Computed values

phi-In$_{2}$Ag by PBEsol => volume 21.8 A^3/atom; vs experiment: volume 22.17 Å³/atom (diffraction)
CuIrS2 (space group C2/m) by MACE-MPA-0+D3(BJ) (machine-learned potential) => volume 16.5 A^3/atom
Mo3RuGe4 (space group R3) by PET-OMAD-S (machine-learned potential) => volume 14.8 A^3/atom
ordered Ba$_{0.75}$Sr$_{0.25}$Si$_{2}$ (space group P-3m1) by PBEsol => volume 24.2 A^3/atom
Al$_{8}$Si (space group I4/mmm) by r2SCAN+rVV10 => volume 15.6 A^3/atom
CoNiB2 (space group Pmc21) by PET-OMat-S (machine-learned potential) => volume 7.9 A^3/atom
In$_{2}$Au$_{3}$Cu$_{3}$ (space group Pmmm) by r2SCAN => volume 16.2 A^3/atom
NiUSrBaO$_{6}$ (space group F-43m) by HSE06 => volume 14.1 A^3/atom
ZnNaCsS$_{2}$ (space group C2/c) by SOGGA => volume 25.4 A^3/atom
Pt3Cu (space group R-3m) by PBEsol => volume 14.2 A^3/atom
WVTi (space group P4/nmm) by r2SCAN => volume 15.3 A^3/atom
ZnCdSSe (space group Pm) by PBEsol => volume 23.5 A^3/atom
ZrTiTaGe2 (space group Cmmm) by PET-OMat-S (machine-learned potential) => volume 17.5 A^3/atom
CuSbS$_{3}$ (space group C2/m) by HSE06 => volume 26.7 A^3/atom
ZrTiAg (space group P4/nmm) by PBEsol => volume 18.5 A^3/atom
Pb3Zr2SnO9 (space group Cm) by MACE-MPA-0 (machine-learned potential) => volume 15.0 A^3/atom
PdAgO2 (space group C2/m) by r2SCAN => volume 13.6 A^3/atom
Ni$_{2}$ZrSi$_{2}$ (space group I4/mmm) by SevenNet-l3i5 (machine-learned potential) => volume 13.8 A^3/atom; vs experiment: volume 13.61 Å³/atom (diffraction)
Pd3AuCu2Sn8 (space group Pm) by PBEsol => volume 20.9 A^3/atom
PtCs$_{3}$O$_{4}$ (space group I4/mmm) by PBEsol => volume 21.8 A^3/atom
Cr4Ni (space group Fmmm) by PBEsol => volume 11.0 A^3/atom
SrZnSn2 (space group P21/m) by WC => volume 26.9 A^3/atom
Sn$_{2}$Ba$_{4}$SiGe$_{9}$ (space group Cm) by PBEsol => volume 24.5 A^3/atom
Rh$_{5}$Pd$_{3}$Mo (space group Imm2) by PBEsol => volume 14.0 A^3/atom